CaRh2 (Fd-3m) (at 5 GPa) was studied in WC, where its DOS within ~0.2 eV of EF equals 1.028 states/eV per atom.

AlS3Y (Pm-3m) (under 2.5 GPa) was studied in PBEsol, where its cell parameter a equals 4.540 Å, its mass per unit volume equals 3.763 g/cm^3, its average nearest-neighbor distance equals 2.458 Å and its mean S-site bond distance (CN = 2) equals 2.270 Å.

Rh (metallic rhodium) was studied in revPBE, where its bulk elastic modulus equals 244 GPa. In the lab, it shows a bulk modulus of 270.4 GPa (300 K).

Within PBEsol+D3, ordered In0.5Al0.5Sb (R3m) is found to have a volume per atom of 31.7 Å³ per atom.

Within SevenNet-0+D3(BJ) (machine-learned potential), a sheet of GaTe (-2% biaxial strain in its plane) is found to have a strain energy Es of 6.240 meV atom⁻¹ and a mean in-plane stress (σxx + σyy)/2 (negative in compression) of -1.424 N/m.

Within PBEsol, ordered In0.5Al0.5P (P-4m2) (+2% equibiaxial strain in (001)) (remark: without LO-TO splitting) is found to have a highest-frequency Γ mode without LO–TO splitting of 407 cm⁻¹.

Within PBE, In3Ga3As5Sb (Pm) is found to have a shortest Ga–neighbor distance in the first coordination shell of 2.502 Å and a longest Ga–neighbour distance in the first coordination sphere of 2.638 Å.

Within GFN1-xTB (tight binding), In4PAs3 (P-43m) (+1.6% uniaxial strain along [111]) is found to have a frequency of the lowest Γ-point optical mode (negative values denote imaginary frequencies) of 21.04 cm⁻¹.

w-boron nitride (P63mc) was studied in r2SCAN, where its volume per atom equals 5.9 Å³ per atom. When BN (F-43m) is measured, the volume is 5.91 Å³/atom (diffraction).

ordered Cd0.25Zn0.75S0.5Te0.5 (P-4m2) was studied in LDA (remark: doubtful), where its harmonic average of the effective mass of holes over crystal directions equals 0.169 m₀.

Within r2SCAN, Pb2NiWO6 (lead nickel tungstate) (Fm-3m) (+2% uniaxial deformation along [001]) (remark: doubtful) is found to have a harmonic average of the effective mass of holes over crystal directions of 0.700 m₀.

Within PBE, Cl2InLi (R-3m) (under 9 GPa) is found to have a volume per atom of 18.6 Å³ per atom.